DFT results

Q: What does HSEsol give for a neutral missing Zn atom ($\mathrm{v_{Zn}}$) (site 3 of 3) in ordered ZnS$_{0.6}$Te$_{0.4}$ [C2] (supercell of 40 atoms)?
A: The calculated widest band gap in the vicinity of the Fermi level is 1.483 eV and the calculated HOMO-LUMO energy gap ΔE$_{HL}$ is 1.483 eV.

Task: estimate the HSE06@PBE result for a neutral missing F atom ($\mathrm{v_{F}}$) (1-fold site) in BiF$_5$ [I4/m] (supercell of 24 atoms).
Answer: calculated widest band gap in the vicinity of the Fermi level 3.441 eV, calculated HOMO-LUMO energy gap ΔE$_{HL}$ 1.482 eV, M$_{tot}$ per cell 1 μB and largest local spin magnetic moment μ$_{spin}$ 0.212 μB

Q: What does PBE+U give for Ti at the Si position ($\mathrm{Ti_{Si}}$) in Ba$_3$SiO$_5$ [I4/mcm] (sublattice concentration 1/4)?
A: The calculated widest band gap in the vicinity of the Fermi level is 3.153 eV and the calculated HOMO-LUMO energy gap ΔE$_{HL}$ is 3.153 eV.

Q: What does HSE03 give for ordered CdSe$_{0.2}$Te$_{0.8}$ [Cm]?
A: The calculated widest band gap in the vicinity of the Fermi level is 1.134 eV and the calculated HOMO-LUMO energy gap ΔE$_{HL}$ is 1.134 eV.
In experiments on CdSe0.2Te0.8 (alloy, F-43m), the band gap is 1.43 eV (photoluminescence).